{"compound": "iodine", "space_group": "I4_1/amd", "method": "PBE", "volume [Å³ per atom]": 44.4, "measured": "I (Cmce): volume = 42.63 Å³/atom (diffraction)"}
{"compound": "barium metavanadate", "space_group": "C222", "method": "r2SCAN", "volume [Å³ per atom]": 15.8}